Compound & Space group & Theory & Remark & Top optical phonon [cm⁻¹] & expt. \\
\hline
rocksalt lithium hydride & - & r2SCAN+D4 & without LO-TO splitting & 609 & highest zone-centre phonon = 592 cm⁻¹ (zone-centre TO phonon) \\
titanium mononitride & - & PBE0 & without LO-TO splitting & 549 & - \\
CdO & Fm-3m & HSEsol & without LO-TO splitting & 267 & highest zone-centre phonon = 262 cm⁻¹ (rocksalt, infrared measurements) \\
Nd2Zr2O7 & Fd-3m & PBE+D3 & without LO-TO splitting & 738 & - \\
rocksalt silver monofluoride & - & r2SCAN+D4 & without LO-TO splitting & 200 & zone-centre TO phonon = 176 cm⁻¹ (low temperature) \\
cubic silicon pyrophosphate & Pa3̄, cubic & PBEsol, harmonic, on the crystal relaxed again in that & without LO-TO splitting & 1328 & highest zone-centre phonon = 1234 cm⁻¹ (cubic, polycrystal, Ag mode, Raman spectroscopy) \\
hcp Zn & P63/mmc & PBEsol, harmonic, on the crystal relaxed again in that & without LO-TO splitting & 158 & highest zone-centre phonon = 4.57 THz (hcp, 80 K, Γ3+ mode) \\
tetragonal sodium thiophosphate & P4̄2₁c, tetragonal & vdW-DF2 & without LO-TO splitting & 499 & highest zone-centre phonon = 570 cm⁻¹ (powder, 100 K, Raman) \\
nickel(II) tungstate & P2/c, monoclinic & optB86b-vdW & without LO-TO splitting & 823 & highest zone-centre phonon = 892 cm⁻¹ (monoclinic wolframite, single crystal, 300 K, polarized Raman scattering) \\
zinc aluminate spinel & - & PET-OMAD, harmonic, on a structure that the potential relaxed and DFT didn't & without LO-TO splitting & 746 & highest zone-centre phonon = 758 cm⁻¹ (single crystal, Raman) \\
tantalum(V) nitride & Cmcm, orthorhombic & vdW-DF2 & without LO-TO splitting & 839 & Ta3N5 (orthorhombic Ta3N5, Cmcm): highest zone-centre phonon = 910 cm⁻¹ (film, 300 K, Raman spectroscopy) \\
calcite-type ferric borate & - & r2SCAN0 & without LO-TO splitting & 1271 & - \\